First-principles data

crystal; space group; system; expt.; method; remark; result
hexagonal AgK5Te3; P-62m; -; -; DFT-LDA; -; mean electron mass 0.22 m_e
SrAl2SnO6; R32; -; -; HSE06@PBE; -; calculated band gap 2.07 eV
Ruddlesden-Popper SnSr2O4; I4/mmm; -; -; DFT (PBEsol); without LO-TO splitting; top optical phonon 698 cm-1
tetragonal Na2Rb2PBr; P4mm; -; -; DFT-LDA; without LO-TO splitting; top optical phonon 260 cm-1
rhombohedral Al3Ga2P3As2; R3m; -1.5% biaxial strain in the (0001) plane; -; DFT (PBE); -; "lattice constant a 3.899 Å; lattice constant c 48.84 Å; density 3.589 g/cm³; mean distance to the nearest neighbour 2.396 Å; shortest distance from Ga to its first shell of neighbours 2.384 Å; longest distance from Ga to its first shell of neighbours 2.480 Å"
Hf2Pd; I4/mmm; on the lattice of Hf2Au; -; DFT (PBEsol); -; "mean distance to the nearest neighbour 2.909 Å; mean distance from the Pd site to its 12 nearest neighbours 3.008 Å"
MnPb; P213; -; -; r2SCAN+rVV10; "not the ground state; doubtful: it includes the strain energy of another functional's geometry"; energy of formation 0.23 eV/atom
orthorhombic SnTiSi2O8; Immm; -; -; DFT (PBE); -; "density 4.970 g/cm³; mean distance to the nearest neighbour 1.846 Å; lattice constant a 5.761 Å; lattice constant b 6.326 Å; lattice constant c 6.431 Å; mean distance from the Ti site to its 6 nearest neighbours 1.969 Å"
rhombohedral ReSTe; R3m; at 2 GPa; -; PBE+D3(BJ); -; "lattice constant a 3.216 Å; lattice constant c 19.30 Å; density 9.968 g/cm³; mean distance to the nearest neighbour 2.494 Å; mean distance from the Re site to its 6 nearest neighbours 2.566 Å"
rhombohedral Cd5SeTe4; R3m; -; -; PET-OMat-S (machine-learned potential); -; bulk modulus 36 GPa
cubic ReO3; -; -; Debye temperature = 544.8 K (cubic, single crystal, 300 K, from elastic constants, from Hill average of single-crystal elastic constants, ultrasonic pulse); PET-MAD-S 1.6 (machine-learned potential); -; "longitudinal speed of sound in a polycrystal 7.621 km/s; transverse speed of sound in a polycrystal 4.206 km/s; elastic Debye temperature 591.3 K"
orthorhombic Ta2ZrSi6; C222; -; -; DFT (PBE); -; "density 7.516 g/cm³; mean distance to the nearest neighbour 2.607 Å; lattice constant a 4.887 Å; lattice constant b 8.394 Å; lattice constant c 6.695 Å; mean distance from the Zr site to its 10 nearest neighbours 2.758 Å"
WC-type MoP; -; +2.25% shear strain between [1-100] and [11-20]; -; CHGNet 0.3.0 (machine-learned potential); -; "energy relative to the unstrained cell 0.719 meV/atom; shear stress 0.709 GPa"
rock-salt LiF; -; +1% uniaxial strain along [001]; unstrained LiF (Fm-3m): volume = 8.17 Å³/atom (diffraction); DFT (PBEsol); -; volume 8.0 Å³/atom
CsCl-type LiAg; Pm-3m; -; -; PW91; doubtful; mean Fermi velocity 8.984 10⁵ m/s
Pb2CGe; Pm; -; -; PET-OMat-S (machine-learned potential); without LO-TO splitting; top optical phonon 820 cm-1